formula  symmetry  case  functional  calculated bandgap energy [eV]  experiment
NaLiCdO2  C2/m  -  evGW0@r2SCAN  2.78  -
GeSiC2  P-4m2  -  TASK  2.11  -
ordered Si0.5Ge0.5  P2_1  [100] axis strained uniaxially by -2%  hybrid DFT (HSE06)  1.34  Si0.5Ge0.5 (alloy, amorphous): optical gap 1.45 eV (film, hydrogenated a-Si,Ge:H, about 50 at.% Ge, glow discharge, Tauc plot)
Ni2LaB2C  I4/mmm  keeping the LaIr2B2C lattice  hybrid DFT (HSE06)  0.00  -
Pd2NiNb3Ti6  Cmmm  +1.12% shear deformation between [100] and [001]  hybrid DFT (HSE06)  0.00  -
RbNaCdSe2  I-4m2  -  RS-DDH  2.29  -
Zn2Sn3SeSTe3  Cm  keeping the Pb3Zn2SeSTe3 lattice  optB88-vdW  0.61  -
InAl3N3P  Pm  -1.5% biaxial strain in the (001) plane  hybrid DFT (HSE06)  0.67  -
Sn3H12GaN  R3m  -  HSE06+D3  4.71  -
SnCu2BeSeS3  P1  -  r2SCAN0  2.59  -
PdPtRhNb  I-4m2  -  hybrid DFT (HSE06)  0.00  -
Al6Si5  R-3c  -2.4% biaxial (0001) strain at constant perpendicular cell length  DD-RSH-CAM  0.55  -
2H-WSe2  -  +3% shear deformation between [11-20] and [0001]  DFT (LDA)  0.97  unstrained WSe2 (2H, P63/mmc): band gap 1.2 eV
Ba3B2Ti3O12  P-62m  -  mBJ  3.09  -
ZrSSe  P21/m  -  r2SCAN+D3(BJ)  0.85  ZrSSe (P-3m1): band gap 1.46 eV (single crystal, n-type, approximate)
wolframite-type MoMgO4  -  -2.4% isotropic strain within the (001) plane  optB88-vdW  2.53  MoMgO4 (C2/m): optical gap 4.97 eV (the energy at which the edge's Urbach tails converge, from 100 to 500 K, by optical absorption, on a single crystal)
D0a Cu3Ti  -  [010] axis strained uniaxially by -2%  r2SCAN+D3(BJ)-ATM  0.00  -
Ca5SrP3At3  Cm  6 GPa  hybrid DFT (HSE06)  2.12  -
Cs2GeP2  Ibam  -  DD-r2SCANH+SOC  2.44  -
AlAu2Pd2  I4/mmm  -  hybrid DFT (HSE06)  0.00  -
Al6NP5  P3m1  -  sX-LDA  0.96  -
CuRu4Nb3  I4/mmm  -3.6% isotropic strain within the (001) plane  hybrid DFT (HSE06)  0.00  -
KRbSe5  Cm  -  hybrid DFT (HSE06)  1.40  -
NiLa2C2  I4/mmm  -  HSE12  0.00  -
Cd2MgS2Se  I-4m2  -  hybrid DFT (HSE06)  2.38  -
TaCoO3  R-3  -  SCAN+rVV10  1.14  -
ordered Cs2PtSTe0.5Se0.5  Cm  2 GPa  DFT (r2SCAN)  1.31  -
Zr2Y2O7  C2/m  -  hybrid DFT (HSE06)  5.98  -
Bi3Ba2  Immm  -2% isotropic strain within the (001) plane  r2SCAN+D3(BJ)  0.00  unstrained Bi3Ba2 (Immm): band gap 0 eV (a metal, no gap)
Mg4ZnO5  R-3m  -  TASK  5.37  -
CdAs2PbO6  R3  -  hybrid DFT (HSE06)  2.14  -
fergusonite NbLaO4  C2/c  [001] axis strained uniaxially by +0.8%  hybrid DFT (HSE06)  5.44  unstrained NbLaO4 (monoclinic fergusonite, C2/c): band gap 4.35 eV (powder, UV-vis diffuse reflectance)